Computed values

- Pd9In2Sn [P4/mmm]: r2SCAN, from the optical spectrum Drude plasma frequency 4.37 eV
- KRu₂Ge₂ (potassium ruthenium germanide) [No. 70]: r2SCAN, from the optical spectrum Drude plasma frequency 2.52 eV
- Mg2AuAl3 [R-3m]: r2SCAN, from the optical spectrum Drude plasma frequency 7.17 eV
- SrNi2As2 [I4/mmm]: r2SCAN, from the optical spectrum Drude plasma frequency 4.50 eV
- intermetallic RbAu₅ [No. 191]: r2SCAN+rVV10, from the optical spectrum Drude plasma frequency 5.31 eV
- Mg6Ir7Al16 [Fm-3m]: r2SCAN, from the optical spectrum Drude plasma frequency 2.95 eV
- Lu₃H₂Br₄ [No. 164]: r2SCAN+rVV10, from the optical spectrum Drude plasma frequency 2.66 eV
- intermetallic Li₂PdSn₂ [No. 141]: r2SCAN, from the optical spectrum Drude plasma frequency 5.72 eV
- CsCl-type MgAu: r2SCAN, from the optical spectrum Drude plasma frequency 9.00 eV
- Hf₄C₃Cl₂ [No. 164]: r2SCAN+rVV10, from the optical spectrum Drude plasma frequency 3.14 eV
- intermetallic SrSnBi₂ [No. 123]: r2SCAN+rVV10, from the optical spectrum Drude plasma frequency 6.88 eV
- NiPdSb₂ (nickel palladium antimonide) [No. 164]: r2SCAN, from the optical spectrum Drude plasma frequency 5.84 eV
- VMo2SiC [Cmcm]: r2SCAN, from the optical spectrum Drude plasma frequency 4.07 eV
- Sr2W2O3N3 [R-3m]: r2SCAN, from the optical spectrum Drude plasma frequency 4.47 eV
- intermetallic Li₂TlBi₂ [No. 107]: r2SCAN+rVV10, from the optical spectrum Drude plasma frequency 6.61 eV
- K3Au2Hg [Cmcm]: r2SCAN+rVV10, from the optical spectrum Drude plasma frequency 3.22 eV
- ScZnSi (scandium zinc silicide) [No. 187]: r2SCAN+rVV10, from the optical spectrum Drude plasma frequency 4.65 eV
- SrSb3 [Fm-3m], wavelength: 532, thickness: 10: PBEsol, from the optical spectrum Drude plasma frequency 5.82 eV
- LiIrGa [P63/mmc]: r2SCAN, from the optical spectrum Drude plasma frequency 6.24 eV
- TiTa₄C₅ (titanium tantalum carbide) [No. 139]: r2SCAN, from the optical spectrum Drude plasma frequency 7.32 eV
- LiInI [Cmcm], wavelength: 610, thickness: 10: r2SCAN+rVV10, from the optical spectrum Drude plasma frequency 5.07 eV
- IrI4F2 [I4/mmm]: r2SCAN, from the optical spectrum Drude plasma frequency 3.89 eV
- delafossite CoPdO₂ [No. 166]: r2SCAN+rVV10, from the optical spectrum Drude plasma frequency 3.83 eV; vs lab value: plasma energy 0.285 eV (along c, at room temperature, from a fit to reflectance spectra, on a single crystal)
- ZrHg₃SiTe [No. 129]: r2SCAN, from the optical spectrum Drude plasma frequency 3.13 eV